First-principles data

Compound	Symmetry	System	Functional	Remark	Result	experimental value
Cd₂TeS	P4̄m2	-	GGA-PBE	without LO-TO splitting	highest phonon wavenumber at q = 0 (without LO–TO splitting) 218 1/cm	-
Fe₂Co₂PtNi	Amm2	-1.2% biaxial strain in the (010) plane	GGA-PBEsol	-	net magnetic moment μ 1.57 μB per atom	-
NaCl-type sodium bromide	-	+3% uniaxial strain along [001]	SevenNet-0 (machine-learned potential)	without LO-TO splitting	highest phonon wavenumber at q = 0 (without LO–TO splitting) 128 1/cm	NaBr (Fm-3m): highest zone-centre phonon = 135 cm⁻¹ (film, far-infrared transmission)
potassium metaniobate	P4mm	-	B3PW91	-	calculated lowest direct bandgap 4.087 eV	-
t-hafnium(IV) oxide	-	-0.8% biaxial strain in the (001) plane	GGA-PBEsol	-	lattice constant a 3.524 Å; c 5.149 Å; mass per unit volume 10.93 g/cc; nearest-neighbor distance averaged over all atoms 2.049 Å; shortest Hf nearest-neighbour distance 2.049 Å; longest Hf–neighbour distance in the first coordination sphere 2.049 Å	unstrained HfO2 (tetragonal, P42/nmc): density = 10 g/cm³ (high-temperature form)
TaWS₂Se₂	P3m1	+0.5% biaxial strain in the (0001) plane	r2SCAN+D3(BJ)	-	lattice constant a 3.324 Å; c 25.28 Å; mass per unit volume 8.059 g/cc; nearest-neighbor distance averaged over all atoms 2.493 Å; shortest Se nearest-neighbour distance 2.543 Å; longest Se–neighbour distance in the first coordination sphere 2.580 Å	-
LaTiAl₂O₆	I4̄2m	at 1.5 GPa	HSE06+D3(BJ)	-	calculated electronic band gap 2.41 eV	-
SnGe₂Si₅	P3m1	-1.6% biaxial strain in the (0001) plane	PET-OMat-S (machine-learned potential)	-	volume 22.3 Å^3/atom	-